First-principles data

## orthorhombic Nb<sub>2</sub>O<sub>5</sub> (niobium pentoxide) [Pmmn], (010) surface plane, slab thickness = 12.9 Å
HSE06@PBE results
electron affinity χ: 3.9 eV
measured: Nb2O5 (phase not stated): electron affinity 4.33 eV

## tetragonal Bi<sub>2</sub>O<sub>2</sub>S (bismuth oxysulfide) [I4/mmm], (100) surface plane, slab thickness = 7.6 Å
DFT (PBE) results
electron affinity χ: 3.2 eV

## orthorhombic germanium selenide, nanosheet, layer count 1
hybrid DFT (HSE06) results
electron affinity χ: 3.2 eV
measured: GeSe (Pnma): electron affinity 4.27 eV (ionisation energy less the band gap)

## Hf2ZrSe6 [R-3], sheet, 2 layers
PBE+D3(BJ) results
electron affinity χ: 5.1 eV

## tetragonal lanthanum oxychloride(100) slab, slab thickness = 8.1 Å
DFT (PBEsol) results
electron affinity χ: 1.5 eV

## rhombohedral BiSbTe<sub>3</sub> [R3m], nanosheet, layer count 1
r2SCAN+rVV10 results
remark: doubtful
electron affinity χ: 4.3 eV

## baddeleyite-type NbNO [P21/c], (010) surface, 10.0 Å film
DFT (PBEsol) results
electron affinity χ: 2.3 eV

## ilmenite CdSnO3 [R-3], (11-20) surface, 11.0 Å film
PBE0 results
electron affinity χ: 4.9 eV

## BAlN<sub>2</sub>, (11-20) thin film, thickness: approx. 9 Å, indexing: ordered cell, substitution: Sc for outermost Al
optB88-vdW results
electron affinity χ: 1.0 eV

## monoclinic AgP<sub>2</sub> (silver diphosphide) [P2<sub>1</sub>/c], (001) surface plane, slab thickness = 14.2 Å
DFT (PBE) results
electron affinity χ: 4.9 eV

## BiSb3S2Te4, sheet
TPSS results
electron affinity χ: 4.3 eV

## ZnS, (10-10) film, about 13 Å thick
DFT (PBE) results
electron affinity χ: 3.8 eV

## orthorhombic BC<sub>2</sub>N(110) slab [P222<sub>1</sub>], slab thickness = 12.8 Å
DFT (PBEsol) results
electron affinity χ: 5.3 eV

## AsSbSeTe2 [R3m], sheet, 3 layers
DFT (r2SCAN) results
remark: doubtful
electron affinity χ: 4.2 eV

## monoclinic HfO2 [P21/c], (001) surface, 10.5 Å film
DFT (PBEsol) results
remark: doubtful: the cells may differ in a second way, such as a distortion that only some of them made, so their differences needn't come from the stated change
electron affinity χ: 3.0 eV
measured: HfO2 (phase not stated): electron affinity 2.5 eV

## MgCd2HgSe4 [Cm], (010) surface, 4.3 Å film
AM05 results
electron affinity χ: 3.7 eV